crystal	space group	functional	computed minimum direct band gap [eV]	measured
trigonal ordered AlP₀.₅As₀.₅	No. 156	GGA-PBEsol	1.871	-
molybdic anhydride-II	No. 11	GW (G₀W₀@PBE)	4.023	MoO3 (orthorhombic alpha-MoO3, Pnma): smallest direct gap 3.2 eV (nanostructure, diffuse reflectance spectroscopy)